We ran r2SCAN+D3(BJ) on Zr3S3Se2Te [Cm] (+0.75% biaxial strain in the (001) plane) and found that its lattice parameter along the a axis is 19.64 angstrom, its length of lattice vector b is 3.790 angstrom, its length of lattice vector c is 6.227 angstrom, its mass density is 4.701 g/cm3, its mean nearest-neighbor separation is 2.619 angstrom and its distance from selenium to the closest atom in its first coordination shell is 2.666 angstrom.
We ran PBEsol on SnNi2Ba2SbGe4 [Amm2, #38] and found that its density of states within about 0.2 eV of the Fermi energy is 0.355 states/eV per atom.
We ran HSE06 on Al2S3 [I41md] and found that its calculated E_gap is 4.23 eV. Experiment gives Al2S3 (wurtzite) a band gap of 4.1 eV (298 K).
We ran MACE-MPA-0+D3(BJ) (machine-learned potential) on TiCsO6I [P312, #149] and found that its softest optical mode frequency at q = 0 (negative if unstable) is 42.67 1/cm.
We ran PET-OMat-S (machine-learned potential) on Hf2ScB6 [P6/mmm, #191] and found that its softest optical mode frequency at q = 0 (negative if unstable) is 173.7 1/cm.
When SrBa3Ge2Se8 [Pm, #6] is calculated with HSE06, the calculated E_gap is 2.49 eV.
When Ga5In2As7 [I-4m2, #119] is calculated with HSE03+SOC, the calculated E_gap is 0.65 eV.
When TiSiC2 [P3m1] (-2% uniaxial strain along [0001]) is calculated with OFR2, the volume is 11.6 Å3/atom.
When FeGe2 [I4/mcm] (-0.8% uniaxial strain along [001]) is calculated with PBEsol, the softest optical mode frequency at q = 0 (negative if unstable) is 145.5 1/cm.
We ran HSE06+D3(BJ) on ZrTi2Se6 [P-3m1] and found that its K0 is 44 GPa.
We ran r2SCAN on Zn2Pd2Ca [I4/mmm, #139] and found that its heat of formation is -0.56 eV atom⁻¹.
When ZrPdSi [P-6m2] is calculated with PBEsol, the density of states within about 0.4 eV of the Fermi energy is 0.443 states/eV per atom, the modulus of rigidity (Hill average) is 77.85 GPa, the E_VRH is 202.2 GPa, the C11 is 310.8 GPa, the C12 is 137.5 GPa and the C13 is 121.6 GPa.
We ran r2SCAN+rVV10 on Fe2SnI6 [C2/m, #12] and found that its heat of formation is -0.63 eV atom⁻¹.
We ran LDA on Ni2CuAgC8N8 [Amm2] (remark: doubtful: it includes the strain energy of another functional's geometry) and found that its heat of formation is 0.51 eV atom⁻¹.
When hafnon (HfSiO4) (+3% isotropic strain within the (001) plane) is calculated with DSH, the calculated minimum direct band gap is 8.706 eV.
We ran HSE06 on AuSrGe3 [I4mm, #107] (keeping the SrAuSn3 lattice) and found that its density of states within about 0.2 eV of the Fermi energy is 0.353 states/eV per atom.
When W2GaCuO6 [R3, #146] (+1.6% isotropic strain within the (0001) plane) is calculated with PBEsol+DMFT, the largest persistent d-electron local moment in the paramagnet is 0.003 Bohr magnetons, the max. d-shell μ_inst is 0.208 Bohr magnetons and the mass enhancement factor is 1.000.
When NbTlNa2O4 [I-42m, #121] (-2% isotropic strain within the (001) plane) is calculated with r2SCAN+D3(BJ), the volume is 16.1 Å3/atom.
When LuRb2SbTe4 [P2/m, #10] is calculated with MGGAC (remark: doubtful), the average electron effective mass is 0.27 m0.
We ran PBEsol on CuRuTi2 [Fm-3m, #225] and found that its density of states within about 0.2 eV of the Fermi energy is 0.792 states/eV per atom, its mean Fermi velocity ⟨vF⟩ is 3.205 10⁵ m/s, its modulus of rigidity (Hill average) is 42.93 GPa, its E_VRH is 119.6 GPa, its C11 is 207.6 GPa and its C12 is 176.1 GPa.
When Sc2ZnSnN4 [Pm] is calculated with HSEsol, the calculated minimum direct band gap is 2.055 eV.
When Zn7MgS6Se2 [P3m1, #156] is calculated with PBEsol, the heat of formation is -0.85 eV atom⁻¹.
We ran TM on TiGa2Al3 [P-4m2] and found that its volume is 16.2 Å3/atom.
When η-Sn4Au [Ccce, #68] (+1.6% strain applied along the [001] axis) is calculated with r2SCAN+SOC, the calculated E_gap is 0.00 eV.
When GaScN2 [Pmn2_1, #31] is calculated with r2SCAN, the softest optical mode frequency at q = 0 (negative if unstable) is 138.0 1/cm, the average lattice thermal conductivity at 300 K is 49.94 W m-1 K-1 and the directionally averaged lattice thermal conductivity at 300 K without isotope scattering is 51.46 W m-1 K-1.
We ran OFR2 on SnAuPd [I4mm, #107] and found that its density of states within about 0.2 eV of the Fermi energy is 0.353 states/eV per atom.
When AlCo2Ta [Fm-3m, #225] (uniaxial [110] strain of -2.25%, laterally clamped) is calculated with mBEEF, the density of states within about 0.2 eV of the Fermi energy is 0.203 states/eV per atom, the mean Fermi velocity ⟨vF⟩ is 4.915 10⁵ m/s, the spin polarisation near the Fermi level is 100 %, the largest local magnetic moment (spin contribution) is 1.133 Bohr magnetons, the strain energy is 8.258 meV atom⁻¹ and the stress along the uniaxial loading direction (positive for tension) is -9.364 GPa. Experimentally, unstrained AlCo2Ta (Fm-3m) has an ordered moment of 0.75 μB (for Co).
When Ba5SSe4 [Immm] (+1.6% uniaxial strain along [010]) is calculated with optPBE-vdW, the strain energy is 2.166 meV atom⁻¹ and the stress along the uniaxial loading direction (positive for tension) is 1.207 GPa.
We ran PBEsol on Cd2STe [Cm, #8] and found that its volume is 24.0 Å3/atom.
We ran r2SCAN on Bi2Mn2Ca [I4/mmm, #139] (at p = 0.5 GPa) (remark: without LO-TO splitting) and found that its top zone-centre optical mode is 193 1/cm.
When LaYTl2S4 [P2/m] (+2.4% biaxial strain in the (001) plane) is calculated with LAK, the calculated minimum direct band gap is 2.487 eV.
When ZnN6 [P2_1/c, #14] (+2% isotropic strain within the (001) plane) is calculated with r2SCAN+D3(BJ)-ATM, the volume is 13.8 Å3/atom.